1. Mo3Ti (R-3m): EAM (force field) G_Hill 101.4 GPa, VRH Young's modulus 262.5 GPa, stiffness matrix element C11 349.5 GPa, stiffness matrix element C12 145.7 GPa, stiffness matrix element C13 142.6 GPa, stiffness matrix element C33 356.5 GPa
2. B1 MgO, (111) in-plane biaxial strain of +4.5%: PBEsol (remark: without LO-TO splitting) highest-frequency Γ mode without LO–TO splitting 324 cm-1 [experiment: unstrained MgO (rocksalt, Fm-3m): highest zone-centre phonon = 401 cm⁻¹ (powder, IR absorption)]
3. MoNbTe4, 2D slab, biaxially strained in plane by +1%: LDA density of states within about 0.2 eV of the Fermi energy 0.762 states/eV per atom
4. ZnCs3Cl5 (I4/mcm): PBEsol (remark: doubtful) directional harmonic mean hole mass ⟨1/mh*⟩⁻¹ 2.148 m_0
5. PdAg3 (P-6m2): LDA Debye temperature (elastic) 276.0 K
6. Al3Ga4N7 (R3m): LDA formation energy -1.21 eV/atom
7. ZnPbSe2 (P-6m2): LDA computed E_gap 0.24 eV
8. Ga4SbN3 (P-43m): PBE (remark: doubtful) density of states within about 0.2 eV of the Fermi energy 0.230 states/eV per atom
9. Zr3VO8 (Pm-3m): r2SCAN density of states within about 0.4 eV of the Fermi energy 0.220 states/eV per atom, spin polarisation in the vicinity of the Fermi level 97.11 %, maximum site-projected spin moment 0.990 μB
10. SnSSe (P63mc), on the lattice of ReSSe: optB88-vdW density of states within about 0.2 eV of the Fermi energy 0.639 states/eV per atom
11. Co3Ni3Cd2C2 (P4mm): MACE-MPA-0 (machine-learned potential) volume per atom 11.4 Å³ per atom
12. YBa2Cu3O7 (Pmmm), +1% uniaxial strain along [100]: PBEsol (remark: doubtful) density of states within about 0.4 eV of the Fermi energy 0.333 states/eV per atom